{"compound": "orthorhombic PbCd2O4 (lead cadmium oxide)", "space_group": "Pbam", "method": "r2SCAN+rVV10", "formation energy from the elements [eV/atom]": -1.24}
{"compound": "Na2TmScO4", "space_group": "R-3m", "method": "r²SCAN", "formation energy from the elements [eV/atom]": -3.12}
{"compound": "tetragonal NaMgSb (sodium magnesium antimonide)", "space_group": "P4/nmm", "method": "GGA-PBE", "net magnetic moment μ [μ_B/atom]": 0.00}
{"compound": "CaThO3", "space_group": "Pnma", "method": "r²SCAN", "net magnetic moment μ [μ_B/atom]": 0.00}
{"compound": "SrEu2BN3", "space_group": "P4/mmm", "method": "r²SCAN", "V/N [Å³/atom]": 16.7}
{"compound": "tetragonal Ag2Ba2CoO2Se2", "space_group": "I4/mmm", "method": "r²SCAN", "maximum on-site magnetic moment [μB]": 2.46, "experiment": "ordered moment = 3.97 μB (for Co, 5 K, powder neutron diffraction)"}
{"compound": "trigonal LiLaCdAs2 (lithium lanthanum cadmium arsenide)", "space_group": "P3m1", "method": "HSE", "calculated bandgap [eV]": 1.28}
{"compound": "K2ZnSi5S12", "space_group": "P1", "method": "r2SCAN+rVV10", "density ρ [g/cm3]": 2.48, "energy relative to the most stable decomposition products [meV per atom]": -1, "cohesive energy Ec [eV/atom]": 4.19}
{"compound": "monoclinic Mn(AsF6)F2", "space_group": "C2", "method": "r2SCAN+U+rVV10", "V/N [Å³/atom]": 11.9}
{"compound": "Cs3MnTe3", "space_group": "P63/m", "method": "GGA-PBE", "V/N [Å³/atom]": 57.4}
{"compound": "orthorhombic CsClF2", "space_group": "Ibam", "method": "r²SCAN", "density ρ [g/cm3]": 3.69, "cohesive energy Ec [eV/atom]": 2.76}
{"compound": "monoclinic Sr9P5N12", "space_group": "C2/m", "method": "HSE", "formation energy from the elements [eV/atom]": -1.01}
{"compound": "tetragonal RbAgC2 (rubidium silver carbide)", "space_group": "P4/mmm", "method": "r²SCAN", "formation energy from the elements [eV/atom]": 0.33}
{"compound": "full-Heusler Fe2TaAl", "space_group": "Fm-3m", "method": "r2SCAN+rVV10", "density ρ [g/cm3]": 10.60, "energy relative to the most stable decomposition products [meV per atom]": -67, "cohesive energy Ec [eV/atom]": 5.78}
{"compound": "SrO", "space_group": "Pm-3m", "method": "GGA-PBE", "formation energy from the elements [eV/atom]": -2.31, "experiment": "SrO (NaCl type, Fm-3m): formation enthalpy = -592 kJ/mol (298 K)"}
{"compound": "tetragonal Na3VO4 (sodium vanadium oxide)", "space_group": "I-42m", "method": "r2SCAN+D3", "density ρ [g/cm3]": 2.64, "energy relative to the most stable decomposition products [meV per atom]": 22, "experiment": "Na3VO4 (cubic): density = 2.722 g/cm³"}
{"compound": "triclinic Sr2Ni5O12 (strontium nickel oxide)", "space_group": "P-1", "system": "spin-restricted", "method": "r2SCAN+rVV10", "formation energy from the elements [eV/atom]": -1.46}
{"compound": "LiMnAuAl", "space_group": "F-43m", "method": "r²SCAN", "net magnetic moment μ [μ_B/atom]": 1.00}
{"compound": "Heusler Co2VSi", "system": "double counting: fixed, kelvin: 600", "method": "PBEsol+DMFT at 600 K with a fixed double counting, paramagnetic", "gap in the paramagnetic DMFT spectral function [eV]": 0.0, "mass renormalisation factor within DMFT": 1.9, "DMFT Sommerfeld coefficient Cel/T per formula unit [mJ/(mol K²)]": 39.6, "largest persistent on-site moment along one axis in the paramagnetic DMFT solution [μB]": 0.5, "largest unscreened (instantaneous) local moment along one axis within DMFT [μB]": 1.84}
{"compound": "tetragonal Na2BaP4O12", "space_group": "P4/nbm", "method": "r²SCAN", "density ρ [g/cm3]": 3.22, "energy relative to the most stable decomposition products [meV per atom]": 11, "cohesive energy Ec [eV/atom]": 5.28}
{"compound": "orthorhombic Rb-Au-Tl compound Rb2AuTl", "space_group": "Cmcm", "method": "HSE", "net magnetic moment μ [μ_B/atom]": 0.00}
{"compound": "low-cristobalite AlPO4", "space_group": "C2221", "method": "r²SCAN", "V/N [Å³/atom]": 14.7, "experiment": "AlPO4 (P3121): volume = 12.89 Å³/atom (diffraction)"}
{"compound": "monoclinic Li2CoAlO4 (lithium cobalt aluminum oxide)", "space_group": "C2/m", "method": "r2SCAN+U", "formation energy from the elements [eV/atom]": -2.38}
{"compound": "CsCuHfS3", "space_group": "Cmcm", "method": "GGA-PBE", "net magnetic moment μ [μ_B/atom]": 0.00}
{"compound": "tetragonal BaLaMnH6 (barium lanthanum manganese hydride)", "space_group": "P4/nmm", "method": "GGA-PBE", "density ρ [g/cm3]": 5.07, "cohesive energy Ec [eV/atom]": 3.10}
{"compound": "MnF2·2H2O", "space_group": "C2/m", "method": "r2SCAN+rVV10", "net magnetic moment μ [μ_B/atom]": 0.00}
{"compound": "tetragonal KNa2BN2", "space_group": "I4/mmm", "method": "r²SCAN", "V/N [Å³/atom]": 15.2}
{"compound": "O3-NaTiO2", "space_group": "R-3m", "method": "r2SCAN+U+rVV10", "density ρ [g/cm3]": 3.91, "energy relative to the most stable decomposition products [meV per atom]": -27}
{"compound": "orthorhombic K2PdI2Br4", "space_group": "Imm2", "method": "HSE06 with spin-orbit coupling", "HSE06+SOC band gap [eV]": 0.47, "HSE06 spin-splitting energy ΔE at the VBM [meV]": 9, "αR (VBM, HSE06) [eV Å]": 0.12, "HSE06 share of the spin texture along one axis near the VBM [%]": 73, "overall single-axis fraction of the VBM spin texture (HSE06) [%]": 70, "HSE06 spin-splitting energy ΔE at the CBM [meV]": 3}
{"compound": "monoclinic BrCl", "space_group": "C2/m", "method": "HSE", "calculated bandgap [eV]": 1.27}
{"compound": "rhombohedral Al3(BO3)2F3", "space_group": "R32", "method": "r²SCAN", "density ρ [g/cm3]": 3.55, "energy relative to the most stable decomposition products [meV per atom]": 120, "cohesive energy Ec [eV/atom]": 6.19}
{"compound": "MoSi2-type OsAl2", "method": "r2SCAN+rVV10", "formation energy from the elements [eV/atom]": -0.61}